## In2TeSe, sheet, -2% uniaxial strain in its plane, at right angles to a shortest lattice vector
LDA results
E_strain: 2.350 meV atom⁻¹
uniaxial stress (tension positive): -1.005 N/m

## cubic gallium mononitride
optB86b-vdW results
Poisson's ratio (Hill): 0.258
Vickers hardness (empirical model): 15.78 GPa
longitudinal wave velocity of the polycrystalline aggregate: 7.293 km s⁻¹
polycrystalline shear wave velocity: 4.166 km s⁻¹
θD^el: 609.7 K
experimental value: Knoop hardness 1830 kgf/mm², or 17.95 GPa (zincblende); GaN (P63mc): Poisson's ratio 0.23 (biaxial strain, survey of literature data, x-ray lattice strain), longitudinal speed of sound 7.8 km/s (from the single-crystal elastic constants), transverse speed of sound 4.444 km/s (single crystal, average of measured single-crystal elastic constants), Debye temperature 600 K (298 K)

## NbSiC2 in P6_3mc, #186
PBEsol results
volume: 12.1 A^3/atom

## Zr2AlC MAX phase in P6_3/mmc, #194, ε_[0001] = -0.5%, uniaxial
PBEsol results
volume: 17.0 A^3/atom

## trigonal tellurium in P3_221, #154
PBE+D3(BJ) results
volume: 32.1 A^3/atom
experimental value: volume 33.99 Å³/atom (diffraction)

## MgZnO2 in P3m1, -3% uniaxial strain along [0001], other dimensions held
PBEsol results
⟨dNN⟩: 1.956 Å
shortest O–neighbor distance in the first coordination shell: 1.948 Å
longest O–X distance (X = first-shell neighbor): 1.973 Å

## PtFe2 in P-3m1, #164
PBEsol results
N(E) within ~0.2 eV of EF: 1.072 states/eV per atom
average electron speed at the Fermi level: 2.903 10⁵ m/s
spin polarization near EF: -65.68 %
largest local spin magnetic moment μ_spin: 2.772 μ_B

## Pb2ZrTiO6 in P4mm, -1.2% biaxial strain in the (001) plane
PBEsol results
remark: doubtful
effective mass of electrons: 0.82 m_e

## Ba2TiPbO6 in Fm-3m, #225, (001) in-plane biaxial strain of -3.6%, no out-of-plane cell relaxation
PBEsol results
theoretical minimum direct band gap: 2.238 eV

## PdNi3 in Cmmm, #65
PBEsol results
volume: 11.6 A^3/atom

## HfVCo2Si2 in Pmc2_1, #26
TPSS results
N(E) within ~0.4 eV of EF: 0.725 states/eV per atom

## WReO6 in P4/mmm, #123
PET-OMAD-S (machine-learned potential) results
G_Hill: 126.3 GPa
Hill Young's modulus EH: 322.5 GPa
maximum phonon frequency at Γ (simulation cell): 1034 cm-1
Poisson's ratio (Hill): 0.276
longitudinal wave velocity of the polycrystalline aggregate: 7.548 km s⁻¹
polycrystalline shear wave velocity: 4.197 km s⁻¹

## AlRuO3 in Pm-3m, #221
r2SCAN results
remark: not the ground state
spin polarization near EF: -96.66 %
G_Hill: 115.7 GPa
Hill Young's modulus EH: 294.1 GPa
elastic stiffness coefficient c11: 364.5 GPa
elastic stiffness coefficient c12: 138.7 GPa
elastic stiffness coefficient c44: 117.7 GPa

## TiSiGe in Pnma
PBE results
ΔHf: -0.31 eV atom⁻¹

## PtCu3Al6 in Pm, #6, ε_[001] = -2%, uniaxial
PBEsol results
volume: 14.8 A^3/atom

## B20 nickel monosilicide, ε_[110] = +3%, uniaxial
PET-OMat-S (machine-learned potential) results
volume: 11.5 A^3/atom
experimental value: unstrained NiSi (Pnma): volume 12.09 Å³/atom (diffraction)

## ordered Sn0.2Si0.8C in P3m1, #156
PET-MAD-S 1.6 (machine-learned potential) results
volume: 11.5 A^3/atom

## ScBi2FeO6 in R3, #146, (0001) biaxial strain, ε = +2%
PBE results
remark: doubtful
hole conductivity effective mass (directional harmonic mean): 3.488 m_e

## perovskite barium metastannate
revTPSS results
volume: 14.4 A^3/atom
experimental value: volume 13.87 Å³/atom (diffraction)

## α-germanium(II) sulfide
LDA results
volume: 18.9 A^3/atom
experimental value: volume 20.54 Å³/atom (diffraction)

## 4H-cadmium(II) telluride
PBEsol results
volume: 34.2 A^3/atom
experimental value: CdTe (F-43m): volume 34.01 Å³/atom (diffraction)

## WTiO4 in I-4m2, #119, under 20 GPa
PBEsol results
volumetric strain: -8.947 %

## Ba2AlTaO6 in P4/mmm, +2% biaxial strain in the (100) plane, other dimensions held
vdW-DF-C09 results
theoretical minimum direct band gap: 1.335 eV

## ZrNbN2 in R-3m, #166
PBEsol results
N(E) within ~0.4 eV of EF: 0.364 states/eV per atom

## CrTi2TaC4 in Cmmm, #65, ε_[001] = +2%, uniaxial
PBE results
total magnetic moment per atom: 0.00 Bohr magnetons per atom

## HgInGaTe4 in I-4, #82, (001) biaxial strain, ε = +0.75%
PBE results
remark: without LO-TO splitting
highest phonon wavenumber at q = 0 (without LO–TO splitting): 192 cm-1

## phenacite-type trigermanium tetranitride, P63 starting geometry
PBE results
volume: 12.7 A^3/atom

## hafnium germanate in Cmmm, #65, shear strain of +1.8% between the [001] and [100] directions
BLYP results
remark: without LO-TO splitting
highest phonon wavenumber at q = 0 (without LO–TO splitting): 757 cm-1

## SnPtSe4 in P2/m, #10, (100) biaxial strain, ε = +0.5%
rev-vdW-DF2 results
volume: 23.3 A^3/atom

## AlCu in C2/m
PBEsol results
N(E) within ~0.2 eV of EF: 0.307 states/eV per atom
average electron speed at the Fermi level: 9.636 10⁵ m/s

## HfSi7C4Ge4 in P3m1, #156
rev-vdW-DF2 results
ΔHf: 0.13 eV atom⁻¹

## LaIn3 in Pm-3m, #221
PBEsol results
ΔHf: -0.53 eV atom⁻¹
experimental value: formation enthalpy -209 kJ/mol (AuCu3 type, 298 K, calorimetry)